## Mg3GeS4 [I-42m]
TM results
volume: 23.6 Å³ per atom

## orthorhombic Zn$_{3}$Rh$_{6}$NbHf$_{2}$ [Immm, #71], -0.75% [010] uniaxial strain
GGA-PBEsol results
theoretical band gap: 0.00 eV

## trigonal Al$_{2}$GaN$_{3}$ [P3m1, #156], -3% [0001] uniaxial strain
GGA-PBEsol results
theoretical smallest direct gap: 3.078 eV
observed: Al2GaN3 (alloy, P63mc): band gap = 4.87 eV (film, optical transmittance and reflectance)

## MgWPt2 [P4/mmm]
LDA results
volume: 15.0 Å³ per atom

## orthorhombic TiTaSi [Fmmm, #69]
GGA-PBEsol results
lowest optical phonon at the zone centre (negative if imaginary): 122.9 cm⁻¹
electron-phonon coupling constant λ: 0.339
electrons' mean free path at 300 K: 5.093 nm

## monoclinic SnClBr$_{3}$ [Cc, #9], in the unit cell of PtClBr$_{3}$
rVV10 results
remark: without LO-TO splitting
highest zone-center phonon: 323 cm⁻¹

## K2GeBr4 [C2/m]
GGA-PBEsol results
formation energy: -1.35 eV per atom

## tetragonal SrLiN [P4$_{2}$/mmc, #131]
r²SCAN results
volume: 18.1 Å³ per atom

## trigonal Ga$_{2}$AsSb [P3m1, #156], in the unit cell of Al$_{2}$AsSb
GGA-PBEsol results
mean distance to the nearest neighbour: 2.520 Å
mean distance from the Ga site to its 4 nearest neighbours: 2.568 Å

## CaGeTe2 [R-3m], at 3 GPa
PET-OMat-S (machine-learned potential) results
volume: 28.5 Å³ per atom

## YNi2Zn [P63/mmc]
LAK results
theoretical band gap: 0.00 eV

## tetragonal Ni$_{2}$PtPdGeSi [P4mm, #99]
r2SCAN+rVV10 results
density of states within about 0.2 eV of the Fermi level: 0.162 states/eV per atom

## tetragonal CoMn [P4/mmm, #123]
GGA-PBEsol results
lattice constant a: 2.414 Å
lattice constant c: 3.471 Å
density: 9.345 g/cm³
mean distance to the nearest neighbour: 2.414 Å
mean distance from Mn to its 12 nearest neighbours: 2.428 Å

## monoclinic Mn$_{2}$Ni$_{3}$Co [P2/m, #10]
GGA-PBEsol results
remark: not the ground state
magnetic moment: 1.31 μB per atom

## CsCuS [P63/mmc]
r²SCAN results
volume: 25.4 Å³ per atom

## trigonal Ba$_{3}$O$_{2}$Te [P$\bar{3}$m1, #164]
GGA-PBEsol results
elastic constant C13: 38.90 GPa
elastic constant C33: 85.43 GPa
elastic constant C44: 34.01 GPa
Poisson's ratio (Hill average): 0.310
longitudinal speed of sound in a polycrystal: 3.785 km/s
transverse speed of sound in a polycrystal: 1.987 km/s

## trigonal Ga$_{2}$Al$_{2}$Sb$_{3}$As [P3m1, #156]
LDA results
remark: without LO-TO splitting
highest zone-center phonon: 354 cm⁻¹

## rhombohedral Rb$_{4}$PI [R$\bar{3}$m, #166]
optB86b-vdW results
theoretical band gap: 0.00 eV

## monoclinic Al$_{4}$Ir$_{6}$FeMn [C2/m, #12]
LDA results
magnetic moment: 0.70 μB per atom

## triclinic Sn$_{4}$Si$_{3}$GeSe$_{12}$ [P1, #1]
r2SCAN+rVV10 results
hole mass (harmonic mean over directions): 0.656 m_e
highest zone-centre vibration of the computed cell: 474.9 cm⁻¹
energy of mixing from SnGeSe3 and SnSiSe3 in the P21/c structure: 0.994 meV/atom

## monoclinic La$_{3}$Cs$_{3}$TeS$_{5}$ [Cm, #8]
GGA-PBEsol results
static dielectric constant: 13.3

## orthorhombic Ca$_{4}$NPSe [Cmcm, #63]
GGA-PBEsol results
volume: 22.2 Å³ per atom

## orthorhombic Be$_{3}$HgTe$_{4}$ [Amm2, #38]
GGA-PBEsol results
remark: without LO-TO splitting
highest zone-center phonon: 480 cm⁻¹

## tetragonal AlRu$_{2}$Ge [P4/mmm, #123]
LAK results
volume: 13.7 Å³ per atom